Simulation summary

We ran PBEsol on Zr3Cu3Sb4 in I-43d, #220 (compare: mixture) and found that its volume V from the PBE functional revised for solids (PBEsol) is 19.26 Å³ per atom, its E_f (PBEsol) is -0.322 eV per atom and its largest magnetic moment on any atom in GGA-PBEsol is 0.00 Bohr magnetons.
In experiments on HfN (Fm-3m), the volume is 11.53 Å³/atom (diffraction) and the formation enthalpy is -369.3 kJ/mol (298 K). When rock-salt HfN (compare: structure) is calculated with PBEsol, the volume V from the PBE functional revised for solids (PBEsol) is 11.40 Å³ per atom and the E_f (PBEsol) is -1.875 eV per atom.
We ran PBEsol on Rb5Na7Lu4F24 in P2, #3 (compare: mixture) and found that its volume V from the PBE functional revised for solids (PBEsol) is 16.00 Å³ per atom and its E_f (PBEsol) is -3.265 eV per atom.
In experiments on SrAg4Sb2 (R-3m), the volume is 23.19 Å³/atom (295 K, diffraction). When SrAg4Sb2 in R-3m, #166 (compare: mixture) is calculated with PBEsol, the volume V from the PBE functional revised for solids (PBEsol) is 22.44 Å³ per atom and the E_f (PBEsol) is -0.317 eV per atom.